Simulation summary

Au1 S2 Tl1 in P4/mbm, tetragonal was studied in HSE, where its calculated band gap equals 0.8 eV.
Within r2SCAN+rVV10, Mn2RhCl6 in Pnnm is found to have a calculated band gap of 0.8 eV.
Measurements on N8 Si6 Sr1 (Imm2) find a band gap of 3.6 eV (powder, diffuse reflectance edge). N8 Si6 Sr1 in Imm2, orthorhombic was studied in HSE, where its calculated band gap equals 4.5 eV.
Within r²SCAN, B1 Be1 La1 O4 in P63, hexagonal is found to have a calculated band gap of 4.5 eV.